Simulation summary

formula; space group; functional; result; observed
CaGaBr; P4/nmm; r2SCAN+rVV10; formation energy from the elements -1.24 eV atom⁻¹; -
O6 Re1 Ta1; R3, #146; r2SCAN, of the electrons alone, at long wavelengths; "refractive index (RI) 2.461; birefringence δ 0.090"; -
Ag2 Hg1 I4; P-42m, #111; DFT-HSE06; calculated smallest valence-to-conduction band separation at the same k-point 2.03 eV; Ag2 Hg1 I4 (I-4): band gap 2.45 eV (nanostructure, diffuse reflectance)
Ba3 Ca1 Cl2 P2; Cm, #8; r2SCAN+rVV10; average volume per atom 32.3 A^3/atom; -
Ge1 O4 Tl4; P-421c, #114; DFT-r2SCAN; formation energy from the elements -1.07 eV atom⁻¹; -
Cr4Se5Br2; C2/m; r2SCAN+rVV10; "ρ 5.25 g/cm3; cohesive energy of the solid 3.71 eV atom⁻¹"; -
S1 Zr1; I41md, #109; DFT-r2SCAN; "ρ 5.72 g/cm3; cohesive energy of the solid 6.17 eV atom⁻¹"; -
Ba1 Hg2 Mg7; P4/mmm, #123; DFT-PBEsol; formation energy from the elements -0.18 eV atom⁻¹; -